PBEsol run on hexagonal SrCo3Ga2 [P6/mmm, hexagonal] finished: volume = 15.1 Å3/atom
SCAN run on trigonal GeSi2 [P-3m1, trigonal] finished: volume = 20.9 Å3/atom
PET-OMat-S (machine-learned potential) run on cubic BaSrSn [F-43m, cubic] finished: formation energy per atom = -0.58 eV atom⁻¹
PBEsol run on HfTiMnRh [P4mm] finished: computed energy gap = 0.00 eV
r²SCAN+D3(BJ)-ATM run on tetragonal LaRh2B2P [I4/mmm, tetragonal] finished: formation energy per atom = -0.73 eV atom⁻¹
HSE06 run on moncheite (platinum ditelluride), (0001) in-plane biaxial strain of -2.4%, no out-of-plane cell relaxation (remark: without LO-TO splitting) finished: highest Γ-point phonon frequency = 188 1/cm
PET-MAD-S 1.6 (machine-learned potential) run on wolframite-type gallium orthoniobate (remark: without LO-TO splitting) finished: highest Γ-point phonon frequency = 805 1/cm
PBEsol+DMFT run on tetragonal W2Nb2Si7Ge [I4mm, tetragonal] finished: largest long-lived d-shell local moment in the paramagnetic state = 0.070 Bohr magnetons, maximum short-time (τ = 0) d-shell moment = 1.712 Bohr magnetons, quasiparticle mass renormalization = 1.040
MS-PBEl run on tetragonal Zr2Cu3 [P4/nmm, tetragonal] finished: density of states within about 0.2 eV of the Fermi energy = 0.562 states/eV per atom
MS0 run on rhombohedral Mg5Ga [R32, rhombohedral] finished: volume = 21.3 Å3/atom
r²SCAN+rVV10 run on trigonal Sn2PtS3Se3 [P3m1, trigonal], -1.2% [0001] uniaxial strain finished: strain-induced change in total energy = 0.267 meV atom⁻¹, uniaxial stress (tension positive) = -0.312 GPa
HISS+SOC run on hexagonal TaMo2AlB8 [P6/mmm, hexagonal] finished: density of states within about 0.4 eV of the Fermi energy = 0.237 states/eV per atom
LDA run on orthorhombic PbZnSe2 [Pmn21, orthorhombic] (remark: doubtful: it includes the strain energy of another functional's geometry) finished: formation energy per atom = -0.47 eV atom⁻¹
PBEsol run on monoclinic barium yttrium tantalate [C2/m, monoclinic] finished: wavenumber of the lowest-lying optical phonon at the Brillouin zone centre (negative if imaginary) = 30.22 1/cm, relative permittivity ε_r (electronic contribution, averaged over directions) = 4.700, static refractive index n(0) averaged over directions = 2.168
LDA run on hexagonal AuGaSSe [P63mc, hexagonal] finished: formation energy per atom = -0.11 eV atom⁻¹
GLLB-SC run on trigonal Cd5HgZn2S8 [P3m1, trigonal] finished: computed energy gap = 1.72 eV
MS0 run on tetragonal Cd4SnS5 [I4/mmm, tetragonal], under an applied pressure of 0.5 GPa finished: computed energy gap = 0.00 eV
TPSS run on rhombohedral Ti2Co3Al [R-3m, rhombohedral], lattice parameters set to Sc2Co3Al values finished: density of states within about 0.2 eV of the Fermi energy = 0.992 states/eV per atom
r²SCAN+SOC run on trigonal vanadium(IV) telluride [P-3m1, trigonal] finished: density of states within about 0.2 eV of the Fermi energy = 0.746 states/eV per atom, maximum site-projected spin moment = 1.676 Bohr magnetons, magnitude of the largest atomic orbital magnetic moment = 0.055 Bohr magnetons
r²SCAN run on tetragonal InRu2Al3 [P4/mmm, tetragonal] (remark: without LO-TO splitting) finished: highest Γ-point phonon frequency = 448 1/cm
MACE-MPA-0 (machine-learned potential) run on In3YSb2Te6 [Cm] (remark: without LO-TO splitting) finished: highest Γ-point phonon frequency = 156 1/cm
HISS run on tetragonal MnNi4 [I4/m, tetragonal] (remark: doubtful: it relaxed to a cell whose proportions differ from the given one's by over 8%) finished: total magnetic moment per atom = 1.41 Bohr magnetons per atom [measured: Ni0.8Mn0.2 (alloy): saturation moment per atom 0.43 μB (96 K, at elevated temperature, not extrapolated to 0 K, magnetization)]
HSE12s run on tetragonal MgBePb2As4 [I-4, tetragonal] finished: volume = 25.9 Å3/atom
rigid-ion Morse (force field) run on SrCaAl4O8 [F-43m] finished: volume = 11.3 Å3/atom
r²SCAN run on A15 trichromium silicide, under biaxial strain of -1% in the (111) plane finished: volume = 11.1 Å3/atom [measured: unstrained Cr3Si (Pm-3n): volume 11.81 Å³/atom (diffraction)]
PET-MAD-S 1.6 (machine-learned potential) run on trigonal MgAu2ZnGa [P3m1, trigonal] (remark: without LO-TO splitting) finished: highest Γ-point phonon frequency = 274 1/cm
PBEsol run on CdGa2Se4 [P-42m], on the lattice of MgGa2Se4 finished: avg. NN distance r_NN = 2.454 Å, avg. NN distance at the Cd site (4 neighbors) = 2.600 Å
HSE06+D3(BJ) run on Bi3SbS4Br4 [P1], -1.2% biaxial strain in the (100) plane (remark: without LO-TO splitting) finished: highest Γ-point phonon frequency = 333 1/cm
rMS-RPBEl run on monoclinic Rb2ZrCl2I4 [C2/m, monoclinic], under biaxial strain of +1.5% in the (001) plane finished: computed energy gap = 2.33 eV
vdW-DF-cx run on tetragonal Hg4CdS3Se2 [I4mm, tetragonal] finished: computed energy gap = 0.00 eV
r²SCAN run on tetragonal MoIrZn [P4mm, tetragonal] finished: product of resistivity and electron mean free path along the c direction = 33.30 10⁻¹⁶ Ω m²
r²SCAN+D4 run on monoclinic Sr2Bi2O2Te3 [C2/m, monoclinic] finished: relative permittivity ε_r (electronic contribution, averaged over directions) = 11.16, static refractive index n(0) averaged over directions = 3.341